Simulation summary

Experiment gives CdSe0.6Te0.4 (hexagonal, P63mc) a band gap of 1.55 eV (film, optical absorption).
Task: estimate the hybrid DFT (HSE06) result for ordered CdSe₀.₆Te₀.₄ (R3m) (+0.75% uniaxial strain along [0001]).
Answer: computed smallest direct gap 0.952 eV, energy relative to the unstrained cell 0.319 meV/atom and uniaxial stress, positive in tension 0.437 GPa

Q: What does hybrid DFT (HSE06) give for Rb2CaThO4 (P2/m) (+3.6% biaxial strain in the (010) plane)?
A: The computed smallest direct gap is 4.408 eV.

As measured, AlN (F-43m) has a smallest direct gap of 5.93 eV (film, spectroscopic ellipsometry).
Task: estimate the DFT (PBEsol) result for cubic AlN (F-43m) (at 4 GPa).
Answer: computed smallest direct gap 4.199 eV

Task: estimate the optB88-vdW result for In2Al4P5As (P3m1).
Answer: computed smallest direct gap 1.471 eV

Q: What does B3PW91 give for CsLiWO₄ (I-4)?
A: The computed smallest direct gap is 6.721 eV.

Task: estimate the LAK result for Sr3Al2S6 (I4/mmm).
Answer: computed smallest direct gap 1.531 eV

Task: estimate the hybrid DFT (HSE06) result for AlBP2 (P-4m2) (on the lattice of AlBAs2).
Answer: computed smallest direct gap 1.599 eV

Q: What does mTASK give for ZrSnSSe₃ (P3m1) (at 1 GPa)?
A: The computed smallest direct gap is 1.852 eV.

Task: estimate the GW (G0W0@HSE06) result for NaH₃N₃C₃O₃Cl (R3m) (-2.25% biaxial strain in the (0001) plane) (remark: doubtful: the step to a band edge, which was taken from another method's bands, may not hold here).
Answer: computed smallest direct gap 8.903 eV

Q: What does PBE0 give for CsMgZnBO3Br2 (R3)?
A: The computed smallest direct gap is 6.260 eV, the shear modulus (Hill average) is 13.25 GPa, the Young's modulus (Hill average) is 35.21 GPa, the elastic constant C11 is 81.23 GPa, the elastic constant C12 is 30.82 GPa and the elastic constant C13 is 20.06 GPa.

Task: estimate the hybrid DFT (HSE06) result for Rb3AgI2 (Immm).
Answer: computed smallest direct gap 2.544 eV

Q: What does hybrid DFT (HSE06) give for K3RbAu2Sb2 (Pm)?
A: The computed smallest direct gap is 1.583 eV.

Experiment gives MgTe (F-43m) a band gap of 3.6 eV.
Q: What does GW (G0W0@r²SCAN) give for MgTe (Fm-3m)?
A: The computed smallest direct gap is 3.437 eV.

Task: estimate the hybrid DFT (HSE06) result for ZrTi₂Pd₃Si₃ (P3m1).
Answer: computed smallest direct gap 1.688 eV

Task: estimate the hybrid DFT (HSE06) result for BeZn₃TeS₃ (R3m).
Answer: computed smallest direct gap 2.502 eV

Task: estimate the B3PW91 result for MgTiN₂ (R-3m) (at 3 GPa).
Answer: computed smallest direct gap 2.929 eV